Computed values

Crystal	Space group	System	Theory	Remark	Result	measured
W₃Mn	R3̄m, #166	-	r2SCAN	doubtful: it includes the strain energy of another functional's geometry	formation energy 0.17 eV per atom	-
BaSrHfNbO6	Pmmm	-	PBE	-	density of states within about 0.2 eV of the Fermi level 0.280 states/eV per atom	-
Zn2SSe	P-4m2	-1.5% uniaxial strain along [100], other dimensions held	Stillinger-Weber (force field)	-	lowest optical phonon at the zone centre (negative if imaginary) 138.0 cm⁻¹	-
LaYAl₂O₆	P3̄m1, #164	-	MACE-MPA-0+D3(BJ) (machine-learned potential)	-	shear modulus (Hill average) 50.69 GPa; Young's modulus (Hill average) 137.0 GPa; elastic constant C11 169.7 GPa; elastic constant C12 129.4 GPa; elastic constant C13 138.2 GPa; elastic constant C33 279.8 GPa	-
AlBN2	Pm	-	rev-vdW-DF2	-	volume 9.5 Å³ per atom	-
SnGeS2	Pmn21	+3% shear strain between [001] and [010]	LDA	-	hole mass (harmonic mean over directions) 0.322 m_e	-
Mo₂N	R3̄m, #166	(0001)-plane biaxial strain: -2.25%, cell clamped out of plane	PBEsol	-	density of states within about 0.2 eV of the Fermi level 0.545 states/eV per atom; mean Fermi velocity 4.218 10⁵ m/s	-
distorted 1T-NbTe₂	-	-	PET-OMAD-S (machine-learned potential)	doubtful: it includes the strain energy of another functional's geometry	energy relative to the octahedral (1T) structure -35.06 meV/atom	-
K3Cl2Br	P-3m1	-	PBEsol	-	mean electron effective mass 0.36 electron masses	-
δ2-MoN	-	at a pressure of 5 GPa	PBE	-	density of states within about 0.2 eV of the Fermi level 0.476 states/eV per atom; mean Fermi velocity 6.852 10⁵ m/s	-
LaCrGe₃	P6₃/mmc, #194	(0001)-plane biaxial strain: -3%, cell clamped out of plane	LDA	-	calculated band gap 0.00 eV	unstrained LaCrGe3 (hexagonal, P63/mmc): band gap = 0 eV (metallic, no gap)
La₂FeCoSi₂	P4̄m2, #115	-	PET-OMat-S (machine-learned potential)	without LO-TO splitting	highest zone-center phonon frequency 373 cm⁻¹	-
InSbPAs	Pmm2, #25	-	PBEsol+D3(BJ)	-	density of states within about 0.2 eV of the Fermi level 0.295 states/eV per atom; mean Fermi velocity 7.353 10⁵ m/s	-
AgThCuS3	Cmcm	-	SevenNet-0 (machine-learned potential)	without LO-TO splitting	highest zone-center phonon frequency 299 cm⁻¹	-
CoPtNi2Si4	P21/m	+0.8% biaxial strain in the (001) plane	LDA (VWN)	-	density of states within about 0.4 eV of the Fermi level 0.308 states/eV per atom	-
WS₂	-	nanosheet	PBEsol	-	work function 5.61 eV	-
Sr₂Ni₇Cd₃O₁₄	C2/m, #12	-	r2SCAN	-	net magnetic moment 0.00 μB per atom	-
Fe₃PdNi₂	C2/m, #12	-	LDA	-	net magnetic moment 1.52 μB per atom	-
wurtzite SiGe	P63mc	+2.4% biaxial strain in the (10-10) plane	PW91	without LO-TO splitting	highest zone-center phonon frequency 387 cm⁻¹	Si0.5Ge0.5 (diamond-type random alloy, Fd-3m): highest zone-centre phonon = 490 cm⁻¹ (film, 300 K, Raman scattering)
Bi₂SbGaTe₆	Cm, #8	-	rev-vdW-DF2	-	shortest distance from Sb to its first shell of neighbours 2.974 Å; longest distance from Sb to its first shell of neighbours 3.286 Å	-
ordered In₀.₅Ga₀.₅S	P6̄m2, #187	-	r²SCAN+D3(BJ)	-	formation energy -0.78 eV per atom	-
SrAg2ZrSe4	Cmm2	on the lattice of SrAg2ZrTe4	HSE06	-	calculated band gap 2.15 eV	-
Ba2SrPbO	P4/mmm	+1.2% biaxial strain in the (001) plane	PBE	-	lowest optical phonon at the zone centre (negative if imaginary) -59.43 cm⁻¹	-
InF₃	Pm3̄m, #221	-3% (110) biaxial strain	LDA	-	calculated smallest direct gap 4.267 eV	unstrained InF3 (R-3c): band gap = 8.2 eV